Simulation summary

chalcopyrite CuGaS2 (I-42d) / LAK / average volume per atom: 19.5 Å^3/atom; vs experimental value: volume = 18.72 Å³/atom (diffraction)
B2 NiAl (Pm-3m) / optB88-vdW / average volume per atom: 12.0 Å^3/atom; vs experimental value: volume = 11.96 Å³/atom (diffraction)
CaZn2P2 (P-3m1) / r²SCAN-L / average volume per atom: 18.9 Å^3/atom; vs experimental value: volume = 19.31 Å³/atom (diffraction)
Be (P63/mmc) / BEEF-vdW / average volume per atom: 7.9 Å^3/atom; vs experimental value: volume = 8.11 Å³/atom (diffraction)
trigonal CsNO3 / DFT-r2SCAN / average volume per atom: 17.6 Å^3/atom; vs experimental value: volume = 18.00 Å³/atom (diffraction)
SrB6 (Pm-3m) / DFT-HSE06 / average volume per atom: 10.5 Å^3/atom
Sn3Hf5 (P63/mcm) / DFT (LDA) / average volume per atom: 20.7 Å^3/atom; vs experimental value: volume = 21.79 Å³/atom (diffraction)
OsTe2 (Pa-3) / vdW-DF-cx / average volume per atom: 22.0 Å^3/atom; vs experimental value: volume = 21.81 Å³/atom (diffraction)
A-type Ce2O3 / HSEsol / average volume per atom: 15.3 Å^3/atom; vs experimental value: Ce2O3 (P321): volume = 15.80 Å³/atom (diffraction)
Cr3B4 (Immm) / HSE06+D3 / average volume per atom: 8.2 Å^3/atom; vs experimental value: volume = 8.20 Å³/atom (diffraction)
MoAg2I4O14 (C2/c) / optB86b-vdW / average volume per atom: 14.4 Å^3/atom; vs experimental value: volume = 14.80 Å³/atom (293 K, diffraction)
PtHg2 (P4/mmm) / optB88-vdW / average volume per atom: 23.0 Å^3/atom; vs experimental value: volume = 21.33 Å³/atom (diffraction)
zircon-type CrYO4 / DFT-PBE / average volume per atom: 13.4 Å^3/atom; vs experimental value: volume = 13.17 Å³/atom (diffraction)
Ag7AsS6 (P213) / DFT-PBE / average volume per atom: 21.4 Å^3/atom; vs experimental value: volume = 20.52 Å³/atom (diffraction)
Sc5Ge3 (P63/mcm) / DFT-PBEsol / average volume per atom: 19.5 Å^3/atom
Pd2EuSi2 (I4/mmm) / B3LYP / average volume per atom: 18.9 Å^3/atom
stibnite Sb2S3 / r²SCAN+D4 / average volume per atom: 24.9 Å^3/atom; vs experimental value: volume = 24.22 Å³/atom (128 K, diffraction)
orthorhombic PbCsBr3 / PBE0 / average volume per atom: 41.1 Å^3/atom; vs experimental value: volume = 39.66 Å³/atom (293 K, diffraction)
Ga2CaO4 (Pna21) / DFT-HSE06 / average volume per atom: 13.2 Å^3/atom; vs experimental value: volume = 12.69 Å³/atom (diffraction)
HoPO4 (I41/amd) / r²SCAN+rVV10 / average volume per atom: 11.7 Å^3/atom; vs experimental value: volume = 11.86 Å³/atom (diffraction)
Tl2Te (C2/c) / AM05 / average volume per atom: 33.3 Å^3/atom; vs experimental value: volume = 32.68 Å³/atom (293 K, diffraction)
Ba5B3O9F (Pnma) / revPBE / average volume per atom: 17.3 Å^3/atom; vs experimental value: volume = 16.12 Å³/atom (293 K, diffraction)
Sn3MgCs2Se8 (P212121) / r²SCAN+D4 / average volume per atom: 34.0 Å^3/atom; vs experimental value: volume = 33.29 Å³/atom (293 K, diffraction)
In2CdS4 (Fd-3m) / AM05 / average volume per atom: 22.9 Å^3/atom; vs experimental value: volume = 22.48 Å³/atom (diffraction)
C14 YOs2 (P63/mmc) / r²SCAN+D3 / average volume per atom: 17.7 Å^3/atom
Mo2Zr Laves phase / BEEF-vdW / average volume per atom: 18.4 Å^3/atom; vs experimental value: volume = 18.36 Å³/atom (diffraction)
CrB-type YSi (Cmcm) / MACE-MPA-0 (a learned potential that was trained on PBE), at its own relaxed structure and not DFT's / average volume per atom: 21.7 Å^3/atom
gamma-CuCl / r²SCAN+D3 / average volume per atom: 18.8 Å^3/atom; vs experimental value: volume = 19.90 Å³/atom (diffraction)
MoBr3 (Pmmn) / r²SCAN+D4 / average volume per atom: 29.5 Å^3/atom; vs experimental value: volume = 28.53 Å³/atom (diffraction)
Ti2Na2As2O (I4/mmm) / MS2 / average volume per atom: 17.8 Å^3/atom
GaY (Cmcm) / revTPSS / average volume per atom: 23.4 Å^3/atom; vs experimental value: volume = 23.79 Å³/atom (diffraction)
KSbSe2 (P-1) / PBE0 / average volume per atom: 33.7 Å^3/atom; vs experimental value: volume = 30.48 Å³/atom (diffraction)